Calculated properties

tetragonal Ba1 Nb7 O9 [#123], Cd substitutional on Nb (Cd_{Nb}) (site 3 of 3), 7.14% Cd doping
functional: vdW-DF2
density of electronic states g(E) within roughly 0.4 eV on either side of the Fermi level: 0.335 states/eV per atom

orthorhombic Al1 Pd2 [#62], Mo substitutional on Pd (Mo_{Pd}) (site 2 of 2), 12.5% Mo doping
functional: r²SCAN
density of electronic states g(E) within roughly 0.4 eV on either side of the Fermi level: 0.523 states/eV per atom

TaSn3SSe7 [Pm], neutral Se vacancy (site 3 of 7), 24-atom cell
functional: HSE03
density of electronic states g(E) within roughly 0.4 eV on either side of the Fermi level: 0.261 states/eV per atom

hexagonal Ag3 Al2 Sc1 [#194]
functional: HISS
density of electronic states g(E) within roughly 0.4 eV on either side of the Fermi level: 0.334 states/eV per atom

tetragonal Ba2 Mn1 O4 [#139], Cs substitutional on Ba (Cs_{Ba}), 1 in every 10 substituted
functional: r²SCAN
remark: not the ground state
density of electronic states g(E) within roughly 0.4 eV on either side of the Fermi level: 0.410 states/eV per atom
spin polarisation near the Fermi level: 43.23 %
total magnetic moment per cell: 14.02 μ_B
largest local magnetic moment (spin contribution): 2.552 μ_B

hexagonal Hf3 Mn1 Sn2 Zr3 [#189], As substitutional on Sn (As_{Sn}), 16.7% As doping
functional: rev-vdW-DF2
density of electronic states g(E) within roughly 0.4 eV on either side of the Fermi level: 1.015 states/eV per atom

orthorhombic C1 Ge3 Si4 [#25], Bi substitutional on Si (Bi_{Si}) (site 8 of 8), 12.5% Bi doping
functional: LDA
density of electronic states g(E) within roughly 0.4 eV on either side of the Fermi level: 0.216 states/eV per atom

D019 Fe3Ga
functional: r²SCAN
density of electronic states g(E) within roughly 0.4 eV on either side of the Fermi level: 0.618 states/eV per atom
spin polarisation near the Fermi level: -44.59 %
largest local magnetic moment (spin contribution): 2.634 μ_B
lab value: Fe3Ga (Fm-3m): ordered moment 2.5 μB (for Fe)

Se8 Ta1 Zr3, neutral Zr monovacancy (V_{Zr}) (site 2 of 2) in a sheet, 36-site supercell
functional: HSE12s
density of electronic states g(E) within roughly 0.4 eV on either side of the Fermi level: 0.264 states/eV per atom

tetragonal Hf1 Sb1 Sc1 [#129], Mg substitutional on Sc (Mg_{Sc}), 1 in every 8 substituted
functional: r2SCAN+SOC
density of electronic states g(E) within roughly 0.4 eV on either side of the Fermi level: 0.681 states/eV per atom

MgAg2Zn [Fm-3m]
functional: GGA-PBEsol
density of electronic states g(E) within roughly 0.4 eV on either side of the Fermi level: 0.273 states/eV per atom

triclinic Hf4 N15 O1 Ta2 Zr10 [#1]
functional: SCAN+rVV10
density of electronic states g(E) within roughly 0.4 eV on either side of the Fermi level: 0.273 states/eV per atom

rhombohedral Co7 Nb3 Ta3 [#160], Sn substitutional on Ta (Sn_{Ta}) (16-fold site), 1 in every 12 substituted
functional: r2SCAN-L
density of electronic states g(E) within roughly 0.4 eV on either side of the Fermi level: 1.171 states/eV per atom

tetragonal Au2 In2 Sb1 Sn1 [#115], Pb substitutional on Sb (Pb_{Sb}), 1 in every 4 substituted
functional: r²SCAN
density of electronic states g(E) within roughly 0.4 eV on either side of the Fermi level: 0.396 states/eV per atom

trigonal Co1 Sn8 [#157], neutral Sn self-interstitial (Sn_{i}), 27-site supercell
functional: vdW-DF
density of electronic states g(E) within roughly 0.4 eV on either side of the Fermi level: 0.452 states/eV per atom

orthorhombic Au5 Ni3 [#65], Pd substitutional on Ni (Pd_{Ni}) (next to 8 Au and 4 Ni), 1 in every 12 substituted
functional: r²SCAN
density of electronic states g(E) within roughly 0.4 eV on either side of the Fermi level: 0.781 states/eV per atom
spin polarisation near the Fermi level: -60.21 %
largest local magnetic moment (spin contribution): 0.743 μ_B

trigonal C1 Ga4 N3 Ti8 [#164], Al substitutional on Ga (Al_{Ga}) (site 1 of 2), 25% Al doping
functional: LAK
density of electronic states g(E) within roughly 0.4 eV on either side of the Fermi level: 0.394 states/eV per atom

hexagonal C1 Ga2 Ti6 [#189]
functional: HSE
density of electronic states g(E) within roughly 0.4 eV on either side of the Fermi level: 0.457 states/eV per atom

W2MoAl [Ama2], Nb substituting for Mo, 1 in 8
functional: r2SCAN+rVV10
density of electronic states g(E) within roughly 0.4 eV on either side of the Fermi level: 0.361 states/eV per atom

rhombohedral Hf3 Pd4 [#148], Mo substitutional on Hf (Mo_{Hf}), 1 in every 12 substituted
functional: GGA-PBEsol
density of electronic states g(E) within roughly 0.4 eV on either side of the Fermi level: 0.647 states/eV per atom

orthorhombic Ir1 Ta1(001) surface [#51], d_slab = 4.8 Å
functional: GGA-PBEsol
density of electronic states g(E) within roughly 0.4 eV on either side of the Fermi level: 0.743 states/eV per atom

cubic Pd7 Te1 [#225]
functional: WC
density of electronic states g(E) within roughly 0.4 eV on either side of the Fermi level: 1.226 states/eV per atom

Zr2TiSn [P4/mmm], neutral Ti vacancy, 32-atom cell
functional: HSE
density of electronic states g(E) within roughly 0.4 eV on either side of the Fermi level: 0.896 states/eV per atom

Cs2Cd2AsBi [P4mm], Ga substituting for Cd, 1 in 8
functional: GGA-PBEsol
density of electronic states g(E) within roughly 0.4 eV on either side of the Fermi level: 0.112 states/eV per atom

tetragonal Ca5 In1 [#123], Pb substitutional on In (Pb_{In}), 1 in every 4 substituted
functional: mBEEF
density of electronic states g(E) within roughly 0.4 eV on either side of the Fermi level: 0.778 states/eV per atom

orthorhombic Ni3 Sr2 [#64]
functional: HSE
density of electronic states g(E) within roughly 0.4 eV on either side of the Fermi level: 0.382 states/eV per atom

monoclinic Ni5 Pt3 [#12], Ga substitutional on Pt (Ga_{Pt}) (site 2 of 2), 1 in every 9 substituted
functional: r²SCAN
density of electronic states g(E) within roughly 0.4 eV on either side of the Fermi level: 0.985 states/eV per atom
spin polarisation near the Fermi level: -60.95 %
total magnetic moment per cell: 13.32 μ_B
largest local magnetic moment (spin contribution): 0.884 μ_B

tetragonal Al1 Mg3 Sr4 [#123], neutral Al self-interstitial (Al_{i}), 32-site supercell
functional: r²SCAN
density of electronic states g(E) within roughly 0.4 eV on either side of the Fermi level: 0.710 states/eV per atom

trigonal S1 Sb2 Y3 [#164]
functional: GGA-PBEsol
density of electronic states g(E) within roughly 0.4 eV on either side of the Fermi level: 0.302 states/eV per atom

Ta2W5Mo [Pbam], neutral W vacancy (site 2 of 3), 32-atom cell
functional: GGA-PBEsol
density of electronic states g(E) within roughly 0.4 eV on either side of the Fermi level: 0.562 states/eV per atom

orthorhombic Cu2 Ge1 S3 [#44], Be substitutional on Ge (Be_{Ge}), 1 in every 5 substituted
functional: r²SCAN
density of electronic states g(E) within roughly 0.4 eV on either side of the Fermi level: 0.301 states/eV per atom

trigonal B6 Hf2 Sc1 [#162], neutral Sc on the Hf site (Sc_{Hf}), 27-site supercell
functional: GGA-PBEsol
remark: doubtful
density of electronic states g(E) within roughly 0.4 eV on either side of the Fermi level: 0.205 states/eV per atom